First-principles data

| Crystal | Space group | Case | observed | Theory | Remark | Mean atomic volume [Å³ per atom] |
|---|---|---|---|---|---|---|
| W3SnS4Te4 | P3m1 | - | - | r2SCAN+D3(BJ) | - | 22.7 |
| Cd3Hg3Be5ZnS12 | P31m | -4.5% biaxial strain in the (0001) plane | - | DFT-r2SCAN | - | 18.8 |
| VMoTe$_2$Se$_2$ | P3m1, #156 | (0001)-plane biaxial strain: +1.5% | - | DFT (LDA) | - | 22.2 |
| M'-YTaO4 | P2/c | +1.6% uniaxial strain along [100] | unstrained YTaO4 (P2/c): volume 12.25 Å³/atom (diffraction) | MACE-MPA-0+D3(BJ) (machine-learned potential) | - | 12.5 |
| ZnCu$_7$ | P2/m, #10 | - | - | AM05 | - | 11.4 |
| MoWO$_5$ | Amm2, #38 | (001)-plane biaxial strain: +3.6% | - | SevenNet-0 (machine-learned potential) | - | 14.9 |
| BiAu | P4/mmm, #123 | - | - | DFT-PBEsol | - | 23.0 |
| Hf3S4Se2 | Cm | +1% biaxial strain in the (010) plane | - | SevenNet-0+D3(BJ) (machine-learned potential) | - | 22.5 |
| Pb$_2$KTlI$_6$ | P4/mmm, #123 | - | - | PET-MAD-S 1.6 (machine-learned potential) | - | 49.7 |
| TiNbRu2 | Fm-3m | at 5 GPa | - | DFT-PBEsol | - | 14.5 |
| CuGaRbP$_2$ | P-4m2, #115 | - | - | PET-MAD-S 1.6 (machine-learned potential) | - | 24.7 |
| CaPd2As2 | I4/mmm | -1.5% biaxial strain in the (001) plane | - | PET-OMat-S (machine-learned potential) | - | 19.2 |
| YP$_2$ | P6/mmm, #191 | - | - | MACE-MPA-0 (machine-learned potential) | - | 18.6 |
| Co$_6$WTa | P-6m2, #187 | - | - | DFT-PBEsol | doubtful | 11.3 |
| ordered Cd$_{0.25}$Mg$_{0.75}$S$_{0.625}$Se$_{0.375}$ | P3m1, #156 | (0001)-plane biaxial strain: +3% | - | DFT-PBEsol | - | 25.1 |
| ordered In$_{0.6}$Ga$_{0.4}$As | Cm, #8 | (100)-plane biaxial strain: -1% | - | DFT (LDA) | - | 25.2 |
| Ru$_3$MoZr$_2$Si$_3$ | Amm2, #38 | (001)-plane biaxial strain: -0.75% | - | DFT-PBEsol | - | 14.8 |
| vacancy-ordered double perovskite caesium hexachloroplumbate(IV) | - | - | volume 31.39 Å³/atom (diffraction) | PBEsol+D3(BJ) | - | 28.9 |
| AlPO$_4$ (aluminium orthophosphate) | I-4, #82 | - | AlPO4 (P3121): volume 12.86 Å³/atom (diffraction) | DFT-PBE | - | 16.3 |
| GeSi$_6$ | R3m, #160 | - | - | DFT-PBE | - | 20.8 |
| FePt3 | P4/mmm | -1.6% uniaxial strain along [001] | unstrained FePt3 (Pm-3m): volume 14.42 Å³/atom (diffraction) | MEAM (force field) | - | 14.2 |
| L12 Pt3Zn | Pm-3m | - | volume 14.75 Å³/atom (diffraction) | TPSS | - | 14.8 |
| ordered Hf$_{0.25}$Zr$_{0.5}$Ti$_{0.25}$O$_2$ | Amm2, #38 | - | - | SevenNet-l3i5 (machine-learned potential) | - | 11.3 |
| LiCl (lithium chloride) | P6$_3$mc, #186 | (0001)-plane biaxial strain: -2.4% | unstrained LiCl (Fm-3m): volume 17.00 Å³/atom (diffraction) | SCAN | - | 19.8 |